formula, symmetry, case, theory, remark, calculated bandgap energy [eV], measured
Ge6SnSi3C6, Pm, -1% biaxial strain in the (001) plane, DFT (PBEsol), -, 0.26, -
C₁₈Cl₁₂, C2/c, -, HSE06+D3, -, 2.82, -
NbPt5Cu2, I4/mmm, -, hybrid DFT (HSE06), -, 0.00, -
KNiO₆I, P312, [0001] axis strained uniaxially by +2.4%, RS-DDH, -, 3.61, -
Zr₄CoSe₈, C2/m, -, HISS, -, 0.00, -
Hf5ZrZn2O2, Amm2, -, DFT (r2SCAN), -, 0.00, -
IrAl₈, I4/mmm, under 5 GPa pressure, hybrid DFT (HSE06), -, 0.00, -
tetragonal YC2, I4/mmm, +1.8% shear strain between [100] and [001], HISS, -, 0.00, "unstrained YC2 (I4/mmm): band gap 0 eV (a metal, no gap)"
C₆H₁₄O₅, C2, -, DD-r2SCANH, -, 9.82, -
Zn₄SSe₃, Pmn2₁, -, hybrid DFT (HSE06), -, 2.61, -
MgZn₃S₄, R3m, -, GW (G0W0 from r2SCAN), -, 3.71, "Zn0.75Mg0.25S (alloy, P63mc): band gap 3.95 eV (film, 300 K, optical transmission)"
InAlSe₃, Cmc2₁, -, DD-RSH-CAM, -, 2.47, -
MnCo₅, Cmmm, -, WC, -, 0.00, -
Fe₇Pt, P4/mmm, -, PBEsol+DMFT, -, 0.00, -
BePb₃S₄, I-42m, -, DFT (r2SCAN), -, 0.48, -
Pt₇Pd₂, P-31m, -, DFT (PBEsol), -, 0.00, -
GaBNSb, P3m1, in the unit cell of AlBNSb, r2SCAN+rVV10, -, 0.00, -
SbO₂IF₈, P2₁/c, under 4 GPa pressure, PBEsol+D3(BJ), -, 2.58, -
CrV₂WN₄, P-6m2, [0001] axis strained uniaxially by +3%, SOGGA, -, 0.00, -
Ga₂B₂N₃Sb, P3m1, in the unit cell of Ga₂B₂N₃As, hybrid DFT (HSE06), -, 0.00, -
Ni6AgAuZn4, I4/mmm, -, hybrid DFT (HSE06), -, 0.00, -
La2RhPdB2N2, P-4m2, -, HSE12, -, 0.00, -
NaSnF₂Br, P2₁/m, in the unit cell of NaSnF₂Cl, r2SCANh, -, 4.01, -
perovskite KNiF₃, Pm-3m, -, hybrid DFT (HSE06), -, 6.25, "band gap 6.2 eV (cubic perovskite, approximate value)"
CrMoPAs₃, Cm, in the unit cell of WMoPAs₃, hybrid DFT (HSE06), -, 0.00, -
Mn₄PdNi, Amm2, -, DFT (PBEsol), -, 0.00, -
Pb7SSe5Te, R3m, -1.5% uniaxial strain along [0001], hybrid DFT (HSE06), -, 0.72, -
IrCu2Ni, I4/mmm, -, DFT (PBEsol), -, 0.00, -
Ni3In2Sn3, R-3m, -, WC, -, 0.00, -
SrGe₂Br₆, C2/m, -, hybrid DFT (HSE06), -, 3.29, -
Rb2KAu3Bi2, R-3m, +1.5% shear strain between [0001] and [11-20], hybrid DFT (HSE06), -, 1.48, -
MnZn₄Cd₂, I4/mmm, -, r2SCAN+rVV10, not the ground state, 0.00, -